{"compound": "Cs4CuAgNb2S8", "space_group": "#22", "method": "HSE06 hybrid DFT", "average distance from Cu to its 4 nearest neighbors [angstrom]": 2.379}
{"compound": "Rb2PBr5", "space_group": "I4mm", "method": "mBEEF", "hole effective mass (harmonic mean over directions) [m0]": 1.914}
{"compound": "LaY4Se5(11-20) surface", "space_group": "#166", "system": "8.1 Å thick film", "method": "r2SCAN meta-GGA", "surface energy γ [J/m²]": 0.9}
{"compound": "LaAuS2", "space_group": "#51", "method": "r2SCAN meta-GGA", "theoretical smallest direct gap [eV]": 0.793}
{"compound": "RbAgH2Br4(010) surface", "space_group": "#23", "system": "4.0 Å thick film", "method": "HISS", "theoretical smallest direct gap [eV]": 5.359}
{"compound": "LaIr2GaGe", "space_group": "P4/nmm", "system": "(100) surface, 10.5 Å film", "method": "r2SCAN+D3(BJ)", "density of states within about 0.2 eV of the Fermi energy [states/eV per atom]": 0.558}
{"compound": "U2PdS4", "space_group": "Fdd2", "method": "r2SCAN meta-GGA", "remark": "doubtful: the cell isn't fully relaxed", "theoretical electronic gap between occupied and empty levels [eV]": 0.000}
{"compound": "GaSb", "space_group": "P42/mnm", "system": "(001) surface, 4.3 Å film", "method": "r2SCAN meta-GGA", "surface energy γ [J/m²]": 0.4}
{"compound": "HfTi2Se6", "space_group": "#162", "method": "rVV10", "density of states within about 0.2 eV of the Fermi energy [states/eV per atom]": 0.274, "polycrystalline shear modulus in the Voigt-Reuss-Hill approximation [GPa]": 22.66, "E_VRH [GPa]": 56.55, "elastic tensor component C11 [GPa]": 108.2, "elastic tensor component C12 [GPa]": 26.24, "elastic tensor component C13 [GPa]": 15.15}
{"compound": "SrFeO6I(11-20) surface", "space_group": "#149", "system": "5.2 Å thick film", "method": "r2SCAN meta-GGA", "remark": "not the ground state", "ionisation energy [eV]": 6.4}
{"compound": "Mg2Rh6C", "space_group": "Fm-3m", "system": "Ge substituting for C, 1 in 4", "method": "HSE06 hybrid DFT", "density of states within about 0.4 eV of the Fermi energy [states/eV per atom]": 0.602}
{"compound": "La3Zn2(101) surface", "space_group": "#139", "system": "11.0 Å thick film", "method": "vdW-DF3-opt2", "surface energy γ [J/m²]": 1.1}
{"compound": "CrRh3", "space_group": "Pm-3m", "method": "r2SCAN-L", "M_tot per cell [μB]": 6.184, "maximum local spin moment [μB]": 2.324}
{"compound": "FeRh2S4", "space_group": "I41/amd", "system": "In substituting for Fe, 1 in 4", "method": "DFT-LDA", "remark": "doubtful", "density of states within about 0.4 eV of the Fermi energy [states/eV per atom]": 0.557, "DOS spin polarization near EF [%]": -16.01, "M_tot per cell [μB]": 3.567, "maximum local spin moment [μB]": 2.086}
{"compound": "Hf2PtNiSi2", "space_group": "#160", "method": "PET-OMat-S+D3(BJ) (machine-learned potential)", "remark": "without LO-TO splitting", "highest optical phonon frequency at Γ [1/cm]": 326}
{"compound": "Rb4SeTe(11-20) surface", "space_group": "#166", "system": "5.8 Å thick film", "method": "HSE06 hybrid DFT", "CBM depth below vacuum [eV]": 1.4}
{"compound": "L12 Pt3Sn", "space_group": "Pm-3m", "method": "r2SCAN meta-GGA", "density of states within about 0.4 eV of the Fermi energy [states/eV per atom]": 0.319}
{"compound": "silica", "space_group": "#182", "method": "rigid-ion Morse (force field)", "remark": "doubtful", "atomic volume [Å3/atom]": 17, "experiment": "SiO2 (P3221): volume = 13.03 Å³/atom (diffraction)"}
{"compound": "pyrite-type magnesium ditelluride(110) surface", "system": "7.4 Å thick film", "method": "r2SCAN meta-GGA", "CBM depth below vacuum [eV]": 3.8}
{"compound": "CaZnAsH", "space_group": "#166", "system": "neutral native Ca interstitial, supercell size: 56 atoms, reference: pure elements", "method": "PBEsol+D3(BJ)", "remark": "doubtful: it includes the strain energy of another functional's geometry", "defect formation energy [eV]": 1.2}
{"compound": "Hg2SeTe", "space_group": "P-4m2", "system": "(100) surface, 11.2 Å film", "method": "r2SCAN meta-GGA", "ionisation energy [eV]": 5.2}
{"compound": "Ag5RhCo6Al4", "space_group": "#42", "method": "DFT (PBEsol)", "remark": "doubtful: the cell and its end members may not have kept one structure", "E_mix (ref. Rh3Co3Al2 and Ag3Co3Al2, both Pm) [meV atom⁻¹]": 17.38}
{"compound": "MgHg2ZnS4", "space_group": "#156", "system": "substitutional Li impurity at the Hg site (site 2 of 2), 1 out of 8", "method": "TM", "remark": "doubtful: the moment doesn't fit the electron count, so bands are partly filled on this k-mesh", "M_tot per cell [μB]": 0.555, "maximum local spin moment [μB]": 0.052}
{"compound": "Sr2CdGe2OS6", "space_group": "#113", "method": "DFT (PBEsol)", "atomic volume [Å3/atom]": 24}